AuCa₃ (Pnma) was studied in r²SCAN, where its density ρ equals 4.00 g/cm³, its energy relative to competing phases equals 1 meV per atom, its E_coh equals 2.92 eV/atom and its density of states at the Fermi energy equals 0.87 per eV per atom.
Rh₂Ru₃FeTi₂B₂ (Pbam) was studied in r²SCAN, where its density ρ equals 9.12 g/cm³, its energy relative to competing phases equals -5 meV per atom, its E_coh equals 6.24 eV/atom and its density of states at the Fermi energy equals 0.37 per eV per atom.
Within r²SCAN, a (100)-oriented Al₂Ag₂La surface (P4/nmm) is found to have a vacuum work function of 3.83 eV.
A neutral zirconium monovacancy in SnPtZr₆ (Pm3̄) was studied in r²SCAN, where its change in total supercell magnetisation on introducing a vacancy equals 1.06 μ_B.
a (111)-oriented Al₂Fe₃Mn₄ surface (P1̄) was studied in r²SCAN, where its γ_surf equals 1.87 J/m2.
a (110)-oriented Sn₂Mg₂Sb₃P surface (C2) was studied in r²SCAN+rVV10 (remark: may be polar), where its γ_surf equals 0.71 J/m2.
mullite-type Al₂Fe₂Bi₂O₉ was studied in r²SCAN, where its max. atomic moment equals 3.87 μ_B, its Js equals 0.00 T and its E(lowest non-FM order) − E(FM) equals -36 meV per magnetic atom.
ZnHgMg₂S₄ (I4̄2m) was studied in r²SCAN, where its vertical energy gap from the conduction band edge to the next band up equals 1.86 eV, its minimum splitting between the top two valence bands near the VBM equals 0.00 eV, its hole effective mass in the lightest direction equals 0.98 mₑ, its maximum eigenvalue of the hole effective-mass tensor equals 1.33 mₑ, its energy separation between the VBM and the opposite-spin valence band edge equals 0.00 eV and its energy separation between the highest and second-highest valence bands at the VBM k-point equals 0.00 eV.
ordered ScTe₀.₇₅Se₀.₂₅ (Cmmm) was studied in r²SCAN+rVV10 (remark: metallic, and in good metals electrons carry most of the heat), where its mean sound velocity (Debye average) equals 2.66 km/s, its maximum speed of sound in any direction equals 5.53 km/s, its min. single-crystal sound speed (all directions) equals 1.73 km/s, its longitudinal acoustic impedance of the polycrystalline aggregate equals 25.8 MRayl and its κ_min (Cahill, 300 K) equals 0.60 W/(m·K).
ZnBeSi₂P₄ (I4̄) (ion: Mn2+, site: Zn) was studied in a hybrid's calculation of manganese's light (HSE06 ΔSCF on r²SCAN+U's structure, scaled to measurement) (remark: relaxed in a mixed state, so perhaps too high), where its photon energy of Mn(II) emission equals 1.55 eV.
Within r²SCAN, ordered ZnTe₀.₁₂₅Se₀.₈₇₅ (F4̄3m) is found to have a modulus of rigidity (G) of 29 GPa and a Young's modulus E of 76 GPa.
a (201)-oriented NiMgGeO₄ surface (Pnma) was studied in r²SCAN+U, where its γ_surf equals 1.32 J/m2.
Within r²SCAN+rVV10, orthorhombic tin tungstate is found to have a vertical energy gap from the conduction band edge to the next band up of 0.05 eV, a minimum splitting between the top two valence bands near the VBM of 0.00 eV, a hole effective mass in the lightest direction of 1.64 mₑ, a maximum eigenvalue of the hole effective-mass tensor of 3.53 mₑ, an energy separation between the VBM and the opposite-spin valence band edge of 0.00 eV and an energy separation between the highest and second-highest valence bands at the VBM k-point of 0.23 eV.
InScTe₃ (Cmc2₁) was studied in derived from HSE06, and from the study of doping limits (r²SCAN+rVV10, against HSE06's band edges), where its doping-limit window width equals 1.52 eV.
MgCs₂Br₄ (I4/mmm) was studied in r²SCAN+rVV10, where its cell volume per atom equals 35.9 Å³ per atom.
Within revTPSS, hexagonal vanadium disilicide is found to have a cell volume per atom of 12.4 Å³ per atom. In experiments on it, the volume is 12.82 Å³/atom (diffraction).
An interstitial chlorine atom in W₇Ta (Im3̄m) was studied in r²SCAN (remark: sensitive to the k-mesh), where its Cl binding energy (one added atom) equals -7.47 eV.
Within r²SCAN, antimony trioxide (Fd3̄m) is found to have a magnetic moment of 0.00 μB per atom.
KGeON (Pca2₁) was studied in HSE, where its theoretical smallest direct gap equals 4.47 eV and its theoretical Eg^SOC equals 4.47 eV.
Within the study of adsorption in HSE06 (starting from r²SCAN+rVV10's structures), a (112)-oriented ordered Cd₀.₅Zn₀.₅Te surface (P4̄m2) is found to have a CO adsorption energy (HSE06) of -0.16 eV.
alpha-alumina was studied in HSE, where its cell volume per atom equals 8.5 Å³ per atom. As measured, it has a volume of 8.50 Å³/atom (diffraction).
Within r²SCAN, the (10-14) surface of Sc2GeSe (R-3m) is found to have a vacuum work function of 4.10 eV.
Within LDA, IrNi₃Zr₄ (Pmm2) is found to have a magnetic moment of 0.00 μB per atom.
Within r²SCAN+rVV10, a (011)-oriented Cu₄Sr₃Ge₄ surface (Immm) is found to have a γ_surf of 1.13 J/m2.
Within RPA, on RPBE's structures, a (112)-oriented PdSrGe₃ surface (I4mm) is found to have a CO adsorption energy E_ads calculated within the random-phase approximation (RPA) of -0.54 eV.
a (101)-oriented Cr₂W surface (I4/mmm) was studied in r²SCAN, where its γ_surf equals 3.18 J/m2.
Within r²SCANh, zincblende beryllium sulfide (F4̄3m) (no spin) is found to have an enthalpy of formation of -1.25 eV/atom. As measured, BeS (sphalerite, F-43m) has a formation enthalpy of -56.1 kcal/mol, or -1.22 eV/atom (powder).
Within r²SCAN, Ni2MnTe3 (P21/m) is found to have a modulus of rigidity (G) of 12 GPa and a Young's modulus E of 30 GPa.
CePdSb (P63/mmc) was studied in r²SCAN, where its density ρ equals 8.20 g/cm³, its energy relative to competing phases equals -84 meV per atom and its E_coh equals 4.73 eV/atom.
a (101̄4)-oriented ordered Ta₀.₅Nb₀.₅C surface (R3̄m) was studied in RPBE, where its N adsorption energy (RPBE) equals 0.22 eV.
FeCd₁₂Hg₁₁O₂₄ (C2/m) was studied in r²SCAN (remark: the magnetic order is undecided), where its magnetic moment equals 0.08 μB per atom.
Within r²SCAN+rVV10, In₃Hg₂Cu₃Te₈ (P4̄) is found to have a modulus of rigidity (G) of 19 GPa and a Young's modulus E of 50 GPa.